- ordered Zr0.5Ti0.5Sn(100) slab (Pmn21), t_film = 4.2 Å: PBEsol work function 4.4 eV
- ordered NiGe0.5Si0.5(001) slab (P21), t_film = 4.6 Å: PBE work function 4.7 eV
- copper tin oxide CuSnO2 (P4mm), two-dimensional structure, 2 monolayers: LDA (remark: doubtful: the k-mesh, or the interpolation on it, may be too coarse) work function 5.3 eV
- Li-Bi compound LiBi2 (Cmcm), (010) facet, t_film = 7.6 Å: rVV10 work function 4.2 eV
- CdSiS3 (P3m1), two-dimensional structure, 1 layer thick: PBEsol+D3+SOC (remark: doubtful) work function 5.0 eV
- Rh-Co compound RhCo (R-3m), (11-20) facet, t_film = 7.8 Å: PBEsol work function 4.5 eV
- ruthenium iridium oxide RuIrO4 (Cmmm), (010) facet, t_film = 6.3 Å: PBEsol work function 5.9 eV
- zirconium titanium nitride ZrTi2N3 (I4/mmm), (110) facet, t_film = 4.4 Å: PBE work function 2.0 eV
- B2 iron rhodium(110) slab, t_film = 6.3 Å: PBEsol work function 5.0 eV
- manganese(II) selenide, (001) slab, roughly 10 angstroms thick: PBE work function 4.0 eV
- MnP-type iridium monosilicide(001) slab, t_film = 6.3 Å: PBE work function 4.8 eV; vs lab value: IrSi (Pnma): work function = 5.08 eV (photoemission in UHV)
- gallium(II) selenide(11-20) slab (P63/mmc), t_film = 3.8 Å: PBE+SOC work function 4.5 eV; vs lab value: GaSe (P-6m2): work function = 5.2 eV (ultraviolet photoemission in ultrahigh vacuum)
- bcc molybdenum(001) slab, t_film = 7.8 Å: WC work function 4.0 eV; vs lab value: work function = 4.5 eV (single crystal, (001) face, thermionic emission)
- PtPd3Ni2Si3 (Amm2), (010) surface, 15.8 Å film: PBEsol work function 4.8 eV
- Ag-Al compound AgAl3 (C2/m), (010) facet, t_film = 5.9 Å: PW91 work function 4.3 eV
- titanium niobium nitride Ti5NbN6 (C2/m), (100) facet, t_film = 4.5 Å: r2SCAN work function 3.1 eV
- indium(III) nitride, (110) slab, roughly 8 angstroms thick: HSE03 (remark: doubtful: this k-mesh is coarse for a metal) work function 4.7 eV
- palladium indium antimonide Pd2InSb, (100) slab, approximately 8 Å thick, indexed in the unit cell of the ordered structure: PBE work function 4.4 eV
- antimony, (0001) slab, thickness ~15 Å, Bi replacing the outermost Sb atoms: HSEsol (remark: doubtful: the k-mesh, or the interpolation on it, may be too coarse) work function 4.0 eV
- NiCu3 (C2/m), (010) surface, 3.8 Å film: PBEsol work function 4.6 eV
- WSSe, Sb substituting for S in a sheet, 1 in 12: PBE (remark: doubtful) work function 4.9 eV
- tungsten molybdenum silicide W2MoSi6 (Fmmm), (001) facet, t_film = 13.6 Å: revPBE work function 4.3 eV
- CuAlTe2 (R-3m), (11-20) surface, 6.0 Å film: PBE work function 4.5 eV
- beta-diantimony tetroxide(001) slab, t_film = 6.5 Å: r2SCAN work function 6.6 eV